Crystal; Symmetry; System; Theory; Remark; Result; lab value
(110) monoclinic LiPS3 surface; C2/m; 11.3 Å slab; PBE0@PBE; -; computed direct band gap 4.056 eV; -
(100) orthorhombic PdCo3 surface; Imm2; 5.1 Å slab; MEAM (force field); -; γ_surf 2.16 J m⁻²; -
(100) monoclinic ordered Sc0.8In0.2N surface; C2/m; 4.6 Å slab; LDA; doubtful: it includes the strain energy of another functional's geometry; γ_surf 3.53 J m⁻²; -
aluminum(III) oxide (Al2O3); -; (100) slab, ~12 Å thick, outermost Al replaced by In; HSE06@PBE; -; computed direct band gap 4.765 eV; -
(110) Heusler SnCo2Ti surface; Fm-3m; 6.5 Å slab; LDA; -; computed bandgap energy 0.00 eV; -
trigonal Nb3Ta3C2N; P3; S on the C site (site 2 of 2), doped with 16.7% sulfur; PBEsol; -; electronic density of states near the Fermi level (within about 0.4 eV) 0.357 states/eV per atom; -
triclinic arsenious sulfide (As2S3); P-1; -; PET-MAD-S 1.6+D3(BJ) (machine-learned potential); -; average volume per atom 24.7 A^3/atom; volume 24.42 Å³/atom (diffraction)
hexagonal Na6GeSe; P-6m2; neutral vacant Na site (3-fold site), 24-atom supercell, referenced to the pure elements; PBEsol; -; defect formation energy -0.36 eV; -
trigonal ordered W0.5Mo0.5Al5; P312; neutral vacant Al site (site 3 of 5), supercell of 48 atoms; PBEsol; -; electronic density of states near the Fermi level (within about 0.4 eV) 0.252 states/eV per atom; -
(110) monoclinic Mo4Ti3 surface; C2/m; 8.5 Å slab; PBE; -; electronic density of states near the Fermi level (within about 0.2 eV) 1.284 states/eV per atom; -
cubic TiZrSr2O6; Fm-3m; -; PBEsol; -; highest Γ-point phonon frequency of the simulation cell 843.2 cm^-1; -
GaAl2N3; P3m1; Hg substituting for Al (site 3 of 4), 1 in 16; HSE06; -; "computed widest DOS gap near the Fermi level EF 2.684 eV; computed E_LUMO − E_HOMO 0.000 eV; total magnetization of the cell 1 μ_B; maximum spin magnetic moment on a single atom 0.230 μ_B"; GaAl2N3 (alloy, P63mc): band gap 4.87 eV (film, optical transmittance and reflectance)